DFT results

- monoclinic CsRbBi<sub>2</sub>F<sub>8</sub> [No. 10], +0.5% equibiaxial strain in (010): CHGNet 0.3.0 (machine-learned potential) strain energy 0.196 meV/atom, ⟨σ<sub>∥</sub>⟩ (tension positive) 0.332 GPa
- orthorhombic Ho<sub>2</sub>Co<sub>3</sub>C<sub>6</sub> [No. 65]: PBE atomic volume 9 A^3/atom
- orthorhombic NiCu<sub>3</sub> [No. 65]: PBEsol unit cell dimension a 2.642 Å, b 4.098 Å, cell length c 8.209 Å, mass density 9.316 g cm⁻³, mean nearest-neighbour distance 2.423 Å
- tausonite (strontium titanate), +1.6% equibiaxial strain in (110): PET-OMAD-S (machine-learned potential) (remark: without LO-TO splitting) highest-frequency Γ mode without LO–TO splitting 514 1/cm [experimental value: unstrained SrTiO3 (cubic perovskite, Pm-3m): highest zone-centre phonon 546 cm⁻¹ (earlier experimental reports)]